Computed values

r²SCAN predicts that α-AlH3 has a formation energy of -0.1 eV per atom. In the lab, AlH3 (R-3c) shows a formation enthalpy of -11.4 kJ/mol (powder, calorimetry).